At the DFT (r2SCAN) level, the (210) surface plane of RuTa<sub>4</sub> in I4/m, No. 87 shows a work function of 4.5 eV.
According to DFT (r2SCAN), the (211) surface plane of A15 Cr<sub>3</sub>Si has a work function of 4.1 eV. In experiments on Cr3Si (phase not stated), the work function is 3.23 eV (1400 K, thermionic emission).
At the DFT (r2SCAN) level, the (015) surface plane of Cu<sub>4</sub>Sc<sub>3</sub>Ge<sub>4</sub> in Immm, No. 71 shows a work function of 4.4 eV.
According to r2SCAN+rVV10, the (111) surface plane of SnLi in Fd-3m, No. 227 has a work function of 2.9 eV.
According to DFT (r2SCAN), the (311) surface plane of In<sub>3</sub>O<sub>4</sub> in Fd-3m, No. 227 has a work function of 4.2 eV.
According to r2SCAN+rVV10, the (102) surface plane of Ag<sub>2</sub>SbSe<sub>3</sub> in Pnma, No. 62 has a work function of 5.2 eV.
According to DFT (r2SCAN), the (110) surface plane of CsCl-type BeRh has a work function of 4.9 eV.
According to r2SCAN+rVV10, the (0001) surface plane of graphite (C) in P6<sub>3</sub>/mmc, No. 194 has a work function of 4.3 eV. In experiments on it, the work function is 4.56 eV (graphite (HOPG), (0001) face, UPS secondary electron cut-off).
At the DFT (r2SCAN) level, the (10-14) surface plane of AgSbTe<sub>2</sub> in R-3m, No. 166 shows a work function of 4.3 eV.
At the DFT (r2SCAN) level, the (101) surface plane of MgSr<sub>2</sub>Ge<sub>2</sub>N<sub>2</sub> in P2<sub>1</sub>/m, No. 11 shows a work function of 2.7 eV.
According to DFT (r2SCAN), the (105) surface of Mg4Ag3 in I4/mmm has a work function of 4.0 eV.
According to DFT (r2SCAN), the (001) surface of Pr2InN in Cmcm has a work function of 2.8 eV.
According to DFT (r2SCAN), the (11-20) surface of Tb2RhAl3 in R-3m has a work function of 3.9 eV.
At the r2SCAN+rVV10 level, the (111) surface of MgTiIn2 in P4/mmm shows a work function of 4.2 eV.
At the DFT (r2SCAN) level, the (150) surface plane of Sn<sub>3</sub>Rh<sub>4</sub>Nd<sub>2</sub> in Cmce, No. 64 shows a work function of 3.8 eV.
According to r2SCAN+rVV10, the (110) surface plane of Sn<sub>4</sub>Mn in I4/mmm, No. 139 has a work function of 4.0 eV.
At the DFT (r2SCAN) level, the (411) surface plane of RhTc<sub>8</sub> in I4/mmm, No. 139 shows a work function of 4.5 eV.
At the r2SCAN+rVV10 level, the (111) surface plane of BiHg<sub>3</sub>Cs in Cmcm, No. 63 shows a work function of 2.7 eV.
According to r2SCAN+rVV10, the (010) surface plane of BiRhCa in Pnma, No. 62 has a work function of 3.7 eV.
At the DFT (PBEsol) level, the (110) surface plane of L21 FeRu<sub>2</sub>Si shows a work function of 4.9 eV.
At the DFT (r2SCAN) level, the (103) surface plane of Sc<sub>3</sub>SbTe<sub>2</sub> in Immm, No. 71 shows a work function of 3.5 eV.
According to DFT (r2SCAN), the (11-23) surface of alpha-Zr in P63/mmc has a work function of 3.3 eV. Experiment gives Zr (P63/mmc) a work function of 3.93 eV (mean of literature values).
According to DFT (r2SCAN), the (001) surface plane of Ni<sub>3</sub>Fe<sub>2</sub> in I4/mmm, No. 139 has a work function of 4.4 eV.
According to DFT (r2SCAN), the (114) surface plane of Bi<sub>2</sub>CdSr in I4/mmm, No. 139 has a work function of 3.6 eV.